Calculated properties

Calculations on the (001) surface of YNbO4 (space group P2/c) (13.1 Å film) with HSE06 hybrid DFT yield a computed smallest direct gap of 5.108 eV. Experiment gives bulk YNbO4 (C2/c) a band gap of 4.1 eV (powder, absorption edge and luminescence excitation). With HSE06@PBE, we obtain for a two-dimensional crystal of MgCdCl4 a computed band gap of 5.52 eV. Calculations on Al3Ga3As2P4 (space group Cm) with GFN1-xTB (tight binding) yield a bulk modulus of 63 GPa. Calculations on the (100) surface of Li2Sn5 (space group P4/mbm) (15.2 Å film) with RPBE+D3 (remark: doubtful: it includes the strain energy of another functional's geometry) yield a surface energy of 0.59 J/m². With DFT (PBE), we obtain for BAl3N4 (space group Cm) a hole mass (harmonic mean over directions) of 0.973 m_e. Calculations on neutral Si on the Ni site in fluorite-type NiSi2 (24-atom cell) with DFT-LDA yield a mean outward shift of the defect site's first shell of neighbours of 0.078 Å and a largest shift of a host atom of 0.078 Å. With rev-vdW-DF2, we obtain for a (110)-oriented surface of Al2CuTi (space group P4/mmm) (6.0 Å film) a work function of 4.44 eV. Calculations on In4As2PSb (space group P-42m) with DFT-LDA yield an energy of formation of -0.16 eV per atom.